An isolated sheet of PbSe (strained +2.4% along both in-plane axes) was studied in GFN1-xTB (tight binding) (remark: without LO-TO splitting), where its highest-frequency Γ mode without LO–TO splitting equals 202 cm⁻¹.
Within BLYP, rutile VO2 in P42/mnm is found to have a mean atomic volume of 10.3 Å³ per atom. In the lab, VO2 (P42/mnm) shows a volume of 9.77 Å³/atom (diffraction).
Within DFT (PBE), TaNbO4 in P2_1/c ((010) plane strained biaxially by -1.5%, remaining dimensions unchanged) is found to have a calculated bandgap of 0.00 eV.
Within DFT (PBEsol), InGaP2 in P3m1 ((0001) plane strained biaxially by +2.4%, remaining dimensions unchanged) is found to have a calculated E_g (direct) of 0.400 eV. Measurements on unstrained Ga0.5In0.5P (alloy, F-43m) find a band gap of 1.85 eV (direct).
Within DFT (PBE), bcc W is found to have an electronic DOS g(E_F) of 0.418 states/eV per atom.
Within HSE06 hybrid DFT, Ga2AlN3 in P3m1 is found to have a calculated E_g (direct) of 3.656 eV. In the lab, Ga2AlN3 (alloy, P63mc) shows a band gap of 4.09 eV (film, photoluminescence peak).
TaSi2 in I4/mmm was studied in DFT (PBEsol), where its mean atomic volume equals 14.4 Å³ per atom. Measurements on TaSi2 (P6422) find a volume of 14.47 Å³/atom (diffraction).
Within r²SCAN+rVV10, Hf2TiCrN4 in P2/m (+3% biaxial strain in the (100) plane) is found to have a near-Fermi-level density of states (DOS, window half-width ≈ 0.2 eV) of 0.452 states/eV per atom, a spin polarization near the Fermi level of 12.89 % and a largest atomic spin magnetic moment of 2.513 Bohr magnetons.
An isolated sheet of MoSTe was studied in PET-MAD-S 1.6 (machine-learned potential), where its lowest q = 0 optical phonon frequency ν_opt (minus sign if imaginary) equals 155.6 cm⁻¹.
InGaAl2O6 in Cm (+3% biaxial strain in the (100) plane) was studied in DFT (PBE), where its calculated E_g (direct) equals 2.367 eV.
TaW7 in P2/m (-1.5% strain applied along the [001] axis) was studied in DFT (PBEsol), where its mean atomic volume equals 15.8 Å³ per atom.
Al2S3 in Cc was studied in GW (G0W0 from PBE), where its calculated E_g (direct) equals 4.443 eV. Experiment gives Al2S3 (α, P61) a band gap of 4.1 eV (300 K).
Sr2ZrTiO6 in P4mm was studied in rigid-ion Morse (force field) (remark: doubtful), where its mean atomic volume equals 13.2 Å³ per atom.
PbZnSSe in P-6m2 was studied in rev-vdW-DF2, where its density ρ equals 5.451 g cm⁻³, its average nearest-neighbor distance ⟨d_NN⟩ equals 2.523 Å, its lattice constant a equals 4.021 Å and its mean Pb-site bond distance (CN = 3) equals 2.720 Å.
Within HSE06 hybrid DFT, KLaTi2O6 in P4/mmm is found to have a calculated bandgap of 3.33 eV.
GaZrTaO6 in P4_2nm (P = 7.5 GPa) was studied in GLLB-SC, where its calculated E_g (direct) equals 5.024 eV.
Within SCAN, CoNi2Si6 in Immm (remark: doubtful: it includes the strain energy of another functional's geometry) is found to have a heat of formation of -0.41 eV/atom.
Within SevenNet-l3i5 (machine-learned potential), Pb2BiNbO6 in P4/mmm is found to have a mean atomic volume of 15.6 Å³ per atom.
Tl4ClBr3 in Cmmm was studied in PET-MAD-S 1.6 (machine-learned potential), where its mean atomic volume equals 31.2 Å³ per atom.
Cd4SSe2Te in Cm was studied in DFT (PBE), where its electron effective mass m* equals 0.06 m0.
B2 NiMn in Pm-3m (+2% biaxial strain in the (001) plane) was studied in PET-OMat-S (machine-learned potential), where its strain-induced change in total energy equals 3.669 meV/atom and its mean biaxial stress (tension positive) equals 2.625 GPa.
Within MACE-MPA-0 (machine-learned potential), Ba3Ti2SnO9 in Pmm2 (+4.5% strain applied along the [010] axis) is found to have a strain-induced change in total energy of 15.06 meV/atom and a stress along the uniaxial loading direction (positive for tension) of 7.408 GPa.
szomolnokite (H2FeSO5) (+1.5% shear, axes [100] and [010]) was studied in r2SCAN meta-GGA (remark: not the ground state), where its largest atomic spin magnetic moment equals 3.678 Bohr magnetons, its strain-induced change in total energy equals 0.222 meV/atom and its shear stress equals 0.410 GPa.
Ba2OI2 in Cmmm (-2% strain applied along the [010] axis) was studied in WC, where its mean atomic volume equals 33.3 Å³ per atom.